Computed values

Formula  Space group  System  Theory  Remark  Result  lab value
zinc-blende carborundum  -  -  vdW-DF3-opt2  -  a-axis lattice constant 4.369 Å  a = 4.358 Å (β)
dibarium titanate  #14  -  DFT (PBE)  -  formation energy -3.03 eV atom⁻¹  formation enthalpy -2233.4 kJ/mol (monoclinic, 298 K)
ZrS3  P21/m  -  vdW-DF2  -  formation energy -1.32 eV atom⁻¹  formation enthalpy -619.8 kJ/mol (powder, assessed value from Chemical Thermodynamics of Zirconium)
calcium tantalum oxynitride  #26  -  revPBE+D3  -  mean atomic volume 12.2 A^3/atom  -
Cr2K3P3S12  #14  geometry from r2SCAN plus rVV10 nonlocal correlation  r²SCAN0  -  calculated E_g (direct) 4.06 eV  -
BiO12P3Pb3  #9  -  r²SCANh  -  calculated E_g (direct) 5.10 eV  -
KAl3(SO4)2(OH)6  R-3m  -  r²SCAN+D4  -  calculated electronic band gap 6.61 eV  -
zirconium dodecaboride  #225  -  PET-MAD, Reuss's bound at 300 K, on a structure that the potential relaxed and DFT didn't  -  incompressibility 203 GPa  bulk modulus 234 GPa (from elastic constants measured at low temperature)
cadmium dichloride  #166  -  DFT (PBE)  -  formation energy -1.14 eV atom⁻¹  formation enthalpy -93 kcal/mol (291 K)
scheelite-type barium tungsten oxide  -  geometry: r2SCAN  B3LYP  -  calculated electronic band gap 6.65 eV  -
Ca4PrO(BO3)3  Cm  -  DFT-LDA  of the electrons alone, at long wavelengths  real part of the refractive index 1.82; n_max − n_min 0.0387  -
C15 HfZn2  Fd-3m  -  DFT-LDA  -  Hf spin moment 0.10 Bohr magnetons  -
MgCu2-type Zn2Zr  -  -  revTPSS  -  Zr spin moment 0.48 Bohr magnetons  -
rock-salt caesium hydride  #225  -  revPBE+D3  -  a-axis lattice constant 6.406 Å  a = 6.376 Å (rock salt, X-ray diffraction)
As2In2Sr  #194  -  HSE06+D3  -  calculated E_g (direct) 0.47 eV  -
delafossite CuAlO2  R-3m  -  HSE06 hybrid DFT  -  mean atomic volume 10.0 A^3/atom  volume 10.04 Å³/atom (diffraction)
orthorhombic chromium monoboride  -  -  optB86b-vdW  -  net magnetization 0.00 μB/atom  -
α-dibismuth tritelluride  -  -  r²SCAN0  -  elastic modulus C33 17.6 GPa; elastic modulus C44 7.7 GPa; elastic modulus C66 24.2 GPa  C33 52 GPa (Brillouin scattering near the c axis), C44 27.38 GPa (single crystal, 300 K, sound velocity), C66 23.35 GPa (single crystal, 300 K, sound velocity)
CuN3  I41/a  -  LAK  -  mean atomic volume 13.7 A^3/atom  -
ε-FeSi  P213  -  revTPSS  -  a-axis lattice constant 4.397 Å  a = 4.483 Å
Au2Er  #139  -  AM05  -  formation energy -0.88 eV atom⁻¹  -
B1 rubidium chloride  -  geometry from r2SCAN plus rVV10 nonlocal correlation  DD-r²SCANH with spin-orbit coupling  -  calculated electronic band gap 8.67 eV  band gap 8.3 eV
double perovskite Cs2NaFeCl6  Fm-3m  -  HSE06 hybrid DFT  -  a-axis lattice constant 10.448 Å  a = 10.333 Å (X-ray powder diffraction)
AgIO3  Pca21  -  r2SCAN meta-GGA  -  cohesive energy 2.86 eV atom⁻¹  -